PBEsol run on Cs1 Rb1 Te1 [P4/nmm] finished: formation energy = -0.95 eV per atom
AM05 run on monoclinic HfO2 [P21/c] finished: volume per atom = 11.4 Å^3/atom [observed: volume 11.53 Å³/atom (diffraction)]
PBEsol run on Ba3 O8 Ta2 [R-3m] finished: minimum optical phonon frequency ω_min at the Γ point (imaginary modes negative) = -61.28 cm-1, one-third of the trace of the high-frequency dielectric tensor = 3.776, n_avg (long-wavelength limit, mean over directions) = 1.943, double refraction (n_e − n_o) = 0.035
PBEsol run on Ag1 Sc1 Te2 [P-42_1m] finished: shear modulus (VRH average) = 25.50 GPa, Young's modulus E in the Hill approximation = 66.03 GPa, C11 = 76.58 GPa, C12 = 36.52 GPa, C13 = 46.32 GPa
HSE06 run on chalcopyrite-type ZnSnP2 finished: computed minimum direct band gap = 1.755 eV [observed: band gap 1.62 eV]
MS-PBEl run on Ir1 Ni1 W2 [P4/mmm] finished: volume per atom = 13.9 Å^3/atom
PBEsol run on PtPdNi2Si2 [P4mm], +0.8% uniaxial strain along [001] finished: computed E_gap = 0.00 eV
HSE06 run on Cu2 Hf1 Pt1 [P4/mmm] finished: formation energy = -0.35 eV per atom
PBEsol run on Ag2 Ru1 Sc3 [P4/mmm] finished: D(E) averaged from about 0.2 eV below to about 0.2 eV above E_F = 0.702 states/eV per atom, shear modulus (VRH average) = 42.46 GPa, Young's modulus E in the Hill approximation = 112.5 GPa, C11 = 165.5 GPa, C12 = 82.04 GPa, C13 = 84.59 GPa
PBEsol run on Au2 In2 La1 [I4/mmm] (remark: without LO-TO splitting) finished: highest-frequency Γ mode without LO–TO splitting = 158 cm-1
PET-MAD-S 1.6 (machine-learned potential) run on LaAlBr6 [Fm-3m] (remark: without LO-TO splitting) finished: highest-frequency Γ mode without LO–TO splitting = 241 cm-1
GLLB-SC run on Be1 Se1 Te1 Zn1 [Pmm2], uniaxial [001] strain of +1.5%, laterally clamped finished: computed minimum direct band gap = 2.380 eV
r2SCAN run on Br4 Cs2 Pb1 [C2/m], -2% equibiaxial strain in (010) finished: static dielectric constant = 13.7
PBEsol run on Co1 Hf4 Ru1 [I422] finished: volume per atom = 18.3 Å^3/atom
PET-MAD-S 1.6 (machine-learned potential) run on rhombohedral BaBiO3, +2.25% equibiaxial strain in (11-20) (remark: doubtful: the cells may differ in a second way, such as a distortion that only some of them made, so their differences needn't come from the stated change) finished: minimum optical phonon frequency ω_min at the Γ point (imaginary modes negative) = 64.00 cm-1
revTPSS run on In4GaAs5 [R3m] finished: computed E_gap = 0.00 eV [observed: In0.8Ga0.2As (alloy, zinc blende, F-43m): band gap 0.55 eV (film, 77 K, photoluminescence)]